Calculated properties

r2SCAN gives intermetallic Y$_3$Ru$_4$Al$_{12}$ [P6$_3$/mmc, #194] (remark: the magnetic order is undecided) a total magnetic moment per atom of 0.04 μ_B/atom. PBEsol gives a (1 1 3) slab of iridium aluminum silicide Ir$_3$AlSi$_3$ [P4$_1$, #76] a surface energy of 2.12 J/m2. r2SCAN gives Pt8Sn [I4/mmm] a formation energy of -0.17 eV/atom. r2SCAN+rVV10 predicts that BeAl2SiN4 [I-42m] has a Wulff shape elongation of 1.02, a Wulff shape flatness of 1, a Wulff area fraction of the main facet family of 64 %, a ⟨γ⟩_Wulff of 2.81 J/m2, an E$_{form}$ (5 nm NP) of -1.301 eV/atom and an equilibrium morphology sphericity of 0.91. r2SCAN predicts that KNaLa$_2$V$_2$O$_8$ [P2$_1$/m, #11] has an incompressibility of 104 GPa. HSE06 predicts that the potassium sodium sulfide KNaS$_4$ [I$\bar{4}$2d, #122] has a calculated smallest direct gap of 3.18 eV. r2SCAN+rVV10 gives BAs (boron arsenide) [R3m, #160] a volume of 13.6 Å3/atom. In the lab, BAs (F-43m) shows a volume of 13.63 Å³/atom (diffraction). r2SCAN gives intermetallic MnCo [P4/nmm, #129] (remark: on (001)) a potential of zero charge (r2SCAN) of -1.26 V and an area-specific electrochemical double-layer capacitance at the r2SCAN level of 23.0 μF/cm².